DFT results

1. Cs2PbTa6Cl18 (R-3): r2SCAN cell volume per atom 25.9 Å^3/atom [observed: volume = 24.98 Å³/atom (diffraction)]
2. Ca7MnN6 (Pbcn): r2SCAN cell volume per atom 15.4 Å^3/atom
3. ZrTaNb2Co2 (No. 42): r2SCAN cell volume per atom 16.0 Å^3/atom
4. La4Bi3Te (No. 139): r2SCAN+rVV10 cell volume per atom 35.7 Å^3/atom
5. quasi-skutterudite Ca3Co4Sn13: r2SCAN cell volume per atom 21.9 Å^3/atom
6. YCo3O6 (C2/m): r2SCAN+U cell volume per atom 10.8 Å^3/atom
7. C12H9Br2IN2Zn (No. 2): r2SCAN+rVV10 cell volume per atom 13.0 Å^3/atom
8. SrCaMgSi2O7 (P21): r2SCAN cell volume per atom 13.3 Å^3/atom